Calculated properties

trigonal VWSeTe₃ (space group P3m1); DFT-LDA (remark: doubtful: it includes the strain energy of another functional's geometry); E_form -0.25 eV atom⁻¹
Sr2RuBiO6 (space group P4/mmm), on the lattice of Sr2RuNbO6; DFT (PBEsol); magnetic moment per atom 0.15 μ_B/atom
2H-WS2 (space group P63/mmc); optB88-vdW; volume per atom 18.5 A^3/atom; vs observed: volume = 17.68 Å³/atom (diffraction)
chalcopyrite copper gallium diselenide, +0.5% uniaxial strain along [001]; PET-OMAD-S+D3(BJ) (machine-learned potential); volume per atom 20.8 A^3/atom; vs observed: unstrained CuGaSe2 (I-42d): volume = 21.76 Å³/atom (293 K, diffraction)
tetragonal ScNbO₄ (scandium niobate) (space group P4̄m2), on the lattice of YNbO4; MACE-MPA-0 (machine-learned potential); wavenumber of the lowest-lying optical phonon at the Brillouin zone centre (negative if imaginary) -157.3 1/cm
orthorhombic PdRuSi₂ (space group Pmn2₁); RPBE; computed energy gap 0.00 eV
CuAu-ordered AlGaN₂ (space group P4̄m2); DFT (PBE); E_form -0.91 eV atom⁻¹
hexagonal SnRh (space group P6₃/mmc); DFT (PBE); volume per atom 20.2 A^3/atom; vs observed: SnRh (P213): volume = 16.90 Å³/atom (diffraction)
Y2AuAlSe5 (space group P3m1); rev-vdW-DF2; electronic density of states near the Fermi level (within about 0.2 eV) 0.141 states/eV per atom
rhombohedral TiHfMn₂O₆ (space group R3), +1% biaxial strain in the (0001) plane; DFT (PBE); computed energy gap 0.90 eV
tetragonal Ni₂Si (dinickel silicide) (space group I4/mmm), on the lattice of Pt2Si; DFT (r2SCAN); magnetic moment per atom 0.00 μ_B/atom
cubic V₆SiAs (space group Pm3̄); DFT (r2SCAN); electronic density of states near the Fermi level (within about 0.2 eV) 0.961 states/eV per atom
HgZn3Te4 (space group P3m1); DFT (PBE); E_form -0.37 eV atom⁻¹
tetragonal VGaCu₂Se₄ (space group I4̄); DFT (r2SCAN); computed energy gap 0.78 eV
hcp lithium metal, +3.6% biaxial strain in the (11-20) plane; SevenNet-l3i5 (machine-learned potential); wavenumber of the lowest-lying optical phonon at the Brillouin zone centre (negative if imaginary) 70.08 1/cm
NiPd (space group P-3m1); DFT (PBE); lattice parameter a 2.680 Å; cell parameter along the c axis 12.84 Å; volumetric mass density 10.29 g cm⁻³; nearest-neighbor distance averaged over all atoms 2.555 Å